rev-vdW-DF2 gives CdSnO2 (Pm) a volume of 18 Å³ per atom.

r2SCAN meta-GGA gives ordered Ta0.2Nb0.8P (P-6m2) a calculated band gap of 0.0 eV.

r2SCAN meta-GGA gives Ga6P5As (C222) a hole mass (harmonic mean over directions) of 0.211 m_e.

rev-vdW-DF2 predicts that InGaBiCl (P3m1) has a density of 5.936 g/cm³, a mean distance to the nearest neighbour of 2.783 Å, a lattice constant a of 3.715 Å, a lattice constant c of 20.08 Å and a mean distance from the Bi site to its 3 nearest neighbours of 2.949 Å.

GGA-PBE gives Pb2ZnSSe2 (I-4m2) an energy of formation of -0.4 eV per atom.

PBE0 gives ordered In0.5Al0.5Sb (P-4m2) (+0.5% uniaxial strain along [100]) a calculated band gap of 1.9 eV.

r2SCAN meta-GGA gives niobium trialuminide (Cmmm) (remark: without LO-TO splitting) a top optical phonon of 363 cm⁻¹.

PET-MAD-S 1.6 (machine-learned potential) predicts that ordered NbAs0.25P0.75 (C2) has an energy of formation of -1.0 eV per atom.

rev-vdW-DF2 gives Sn3PtSe8 (C2/m) a mean electron mass of 0.34 electron masses.

GGA-PBE predicts that LaNiHgSi (Cmmm) has an energy of formation of -0.5 eV per atom.

GGA-PBEsol predicts that InSn3 (Fm-3m) (+1.6% uniaxial strain along [111]) has a volume of 26 Å³ per atom.

GGA-PBE predicts that NaCl-type gallium mononitride has a volume of 10 Å³ per atom. In experiments on GaN (P63mc), the volume is 11.52 Å³/atom (diffraction).

r2SCAN+rVV10 predicts that ordered HfS0.5Se1.5 (P3m1) (-2% biaxial strain in the (0001) plane) has an energy relative to the unstrained cell of 10.34 meV/atom and a mean in-plane stress, positive in tension of -3.405 GPa.

r2SCAN+rVV10 gives HfSeS (P-3m1) (-1.5% biaxial strain in the (0001) plane) a volume of 23 Å³ per atom.

GGA-PBE gives Co4NiAl5 (P4/m) (-3.6% biaxial strain in the (001) plane) a density of states within about 0.2 eV of the Fermi level of 0.516 states/eV per atom, a largest spin moment on one atom of 0.000 μB, an energy relative to the unstrained cell of 15.11 meV/atom and a mean in-plane stress, positive in tension of -4.720 GPa.

GGA-PBEsol gives cubic perovskite caesium cadmium fluoride (+1% uniaxial strain along [110]) a volume of 18 Å³ per atom.

HSE06@PBE gives K5NaTe3 (P-62m) a calculated band gap of 1.8 eV.

PBE+D3(BJ) predicts that InGaTe2 (P63mc) has an energy of formation of -0.3 eV per atom.

GGA-PBE gives cubic strontium titanium trioxide (Pm-3m) (+1.5% uniaxial strain along [001]) a density of 4.938 g/cm³, a mean distance to the nearest neighbour of 2.134 Å, a shortest distance from Sr to its first shell of neighbours of 2.777 Å, a longest distance from Sr to its first shell of neighbours of 2.803 Å and a mean transverse strain of -0.348 %. In experiments on unstrained SrTiO3 (perovskite, Pm-3m), the density is 5.12 g/cm³ (from unit-cell volume).

GGA-PBE predicts that PdPt2Co3O6 (C2/m) (-1.2% biaxial strain in the (001) plane) has a density of states within about 0.4 eV of the Fermi level of 0.270 states/eV per atom.

Tersoff (force field) predicts that ordered Ge0.75Si0.25 (P3m1) (-1.5% biaxial strain in the (0001) plane) has a volume of 21 Å³ per atom.

DFT-LDA predicts that rock-salt hafnium(IV) carbide (Fm-3m) has a Poisson's ratio (Hill average) of 0.202, a longitudinal speed of sound in a polycrystal of 6.375 km/s, a transverse speed of sound in a polycrystal of 3.897 km/s and an elastic Debye temperature of 560.0 K. In the lab, HfC (Fm-3m) shows a Poisson's ratio of 0.17 (298 K) and a Debye temperature of 461 K (NaCl type, 298 K, diffraction, X-ray Debye-Waller factors).

rev-vdW-DF2 gives VWN2 (Pmn21) (+1.5% biaxial strain in the (001) plane) a density of states within about 0.2 eV of the Fermi level of 0.664 states/eV per atom.

rVV10 predicts that ordered CaSn0.5Ge0.5F4 (P4mm) has a volume of 14 Å³ per atom.

GGA-PBE gives magnesium tin nitride (R3m) (remark: without LO-TO splitting) a top optical phonon of 643 cm⁻¹.

GGA-PBE gives Pb5S2Se2Te (I-4m2) a hole mass (harmonic mean over directions) of 0.522 m_e.

GGA-PBEsol predicts that LiAgTa2O6 (R32) (+3% biaxial strain in the (0001) plane, other dimensions held) has an energy relative to the unstrained cell of 19.51 meV/atom and a mean in-plane stress, positive in tension of 8.803 GPa.

PBE0 gives KYHf2O6 (P4/mmm) a calculated band gap of 5.4 eV.

HSE06 hybrid DFT gives rock-salt SrS (Fm-3m) a calculated band gap of 3.5 eV. In experiments on it, the band gap is 4.1 eV (298 K).

r2SCAN meta-GGA gives ordered Zr0.5Ti0.5SnS4 (C2/m) (-2.4% biaxial strain in the (001) plane) a lattice constant a of 12.20 Å, a lattice constant b of 7.159 Å, a lattice constant c of 7.181 Å, a density of 3.966 g/cm³, a mean distance to the nearest neighbour of 2.485 Å and a shortest distance from Sn to its first shell of neighbours of 2.519 Å.

PET-OMat-S (machine-learned potential) gives MnFe2Ni3 (P4/mmm) (+0.8% biaxial strain in the (001) plane) an energy relative to the unstrained cell of 0.606 meV/atom and a mean in-plane stress, positive in tension of 0.971 GPa.

rev-vdW-DF2 gives hcp elemental ruthenium a volume of 14 Å³ per atom. As measured, Ru (P63/mmc) has a volume of 13.57 Å³/atom (diffraction).